1. Fe2Co3Ga (P4/mmm, tetragonal), +1.5% biaxial strain in the (100) plane: DFT (PBEsol) (remark: doubtful) energy difference ΔE with respect to the unstrained lattice 3.465 meV/atom
2. Nb2AgCu3 (P3m1, trigonal): SevenNet-0 (machine-learned potential) wavenumber of the lowest-lying optical phonon at the Brillouin zone centre (negative if imaginary) 43.69 cm⁻¹
3. Cu3Au-type TiPt3, +1% biaxial strain in the (110) plane: DFT (PBE) atomic volume 15.5 Å³/atom; vs measured: unstrained TiPt3 (Pm-3m): volume = 14.80 Å³/atom (diffraction)
4. CuAlAsI, sheet, +1.2% biaxial strain in its plane: DFT (PBE) mean NN distance 2.494 Å, thickness d from the bottommost to the topmost atom 3.973 Å, minimum first-shell distance around As 2.315 Å, distance from arsenic to the furthest atom in its first coordination sphere 2.439 Å
5. InGa5As6 (R3): PBEsol+D3 calculated lowest direct band-gap energy E_dir 0.270 eV
6. SbI3Cl8 (P-1, triclinic), +0.5% uniaxial strain along [100]: PBE+D3(BJ) (remark: doubtful) CBM effective mass 2.77 m_e
7. Al3NP2 (P3m1, trigonal): DFT-LDA (remark: without LO-TO splitting) highest phonon wavenumber at q = 0 (without LO–TO splitting) 678 cm⁻¹
8. Si2GeO6 (C2, monoclinic), +3.6% biaxial strain in the (001) plane: DFT (PBEsol) energy difference ΔE with respect to the unstrained lattice 6.783 meV/atom, ⟨σ∥⟩ (tension positive) 2.418 GPa
9. W2HfS3Se3, 2D sheet: vdW-DF (remark: doubtful) electron affinity (EA) 5.41 eV
10. SnSiS2Se2, 2D sheet, on the lattice of SnGeS2Se2: DFT (r2SCAN) calculated lowest direct band-gap energy E_dir 0.931 eV
11. double perovskite Ba2InTaO6: DFT (PBEsol) atomic volume 14.2 Å³/atom
12. Ge2SiN4 (Cc, monoclinic): HSE06@PBE calculated energy band gap 3.68 eV
13. Pt3Sb2Se2 (I213, cubic): DFT (PBE) electronic density of states near the Fermi level (within about 0.4 eV) 0.303 states/eV per atom
14. half-Heusler LiInSn: PBE+D3(BJ) formation energy from the elements -0.23 eV atom⁻¹
15. Bi2Te2Se (R3m, rhombohedral): PBE+D3(BJ) directional harmonic mean hole mass ⟨1/mh*⟩⁻¹ 0.098 m_e
16. GaY3N4 (P3m1, trigonal): HSE06@PBE calculated lowest direct band-gap energy E_dir 1.986 eV
17. InBN2 (Pmmn, orthorhombic): rev-vdW-DF2 CBM effective mass 0.23 m_e
18. Ba2ZrTiO6 (P4/mmm, tetragonal), at 4 GPa: PBE+U atomic volume 13.8 Å³/atom
19. Zn2NCl (P3m1): PET-OMat-S (machine-learned potential) wavenumber of the lowest-lying optical phonon at the Brillouin zone centre (negative if imaginary) 76.50 cm⁻¹
20. FeCoB2 (P21/m, monoclinic), +2.4% biaxial strain in the (010) plane, other dimensions held: DFT (PBEsol) maximum atom-resolved spin moment 0.985 Bohr magnetons, ⟨σ∥⟩ (tension positive) 14.53 GPa
21. Li2TiMoO6 (Pmm2, orthorhombic): hybrid DFT (HSE06) calculated lowest direct band-gap energy E_dir 3.027 eV
22. Ti3Ta3Al2C4 (P-3m1, trigonal): DFT-LDA electronic density of states near the Fermi level (within about 0.4 eV) 0.313 states/eV per atom
23. Ga2NP (P3m1, trigonal): MACE-MPA-0 (machine-learned potential) K0 82 GPa
24. Mn2ZnS3 (C2/c, monoclinic): DFT (r2SCAN) (remark: not the ground state) magnetization M 1.65 μ_B/atom
25. Pb3ZrTi2O9 (Cmmm): SevenNet-0+D3(BJ) (machine-learned potential) atomic volume 13.1 Å³/atom
26. Ga2B2N3P (Amm2, orthorhombic): DFT (PBE) CBM effective mass 0.25 m_e
27. HfSiO4 (I41md, tetragonal), at 15 GPa: DFT-LDA CBM effective mass 1.40 m_e
28. ordered Hf0.4Ti0.6N (C2/m, monoclinic), +1.5% uniaxial strain along [001]: PET-OMat-S (machine-learned potential) energy difference ΔE with respect to the unstrained lattice 2.348 meV/atom, uniaxial tensile stress (negative in compression) 4.728 GPa
29. stephanite (Ag5SbS4), +1% biaxial strain in the (010) plane: DFT (PBEsol) length of lattice vector a 7.766 Å, b-axis lattice constant 11.99 Å, unit-cell edge length c 8.646 Å, crystal density 6.513 g cm⁻³, mean NN distance 2.476 Å, minimum first-shell distance around S 2.454 Å; vs measured: Ag5SbS4 (Cmc21): a = 7.84, b = 12.47, c = 8.54 Å (diffraction, on the paper's own axes); unstrained Ag5SbS4 (stephanite, Cmc21): density = 6.173 g/cm³ (synthetic crystals, specific gravity)
30. GaTe, 2D sheet: DFT (PBEsol) formation energy from the elements -0.30 eV atom⁻¹
31. ordered W0.375Mo0.625 (C2/m, monoclinic): DFT (PBEsol) electronic density of states near the Fermi level (within about 0.2 eV) 0.523 states/eV per atom
32. FePt3B2 (Fmm2): DFT (PBE) calculated energy band gap 0.00 eV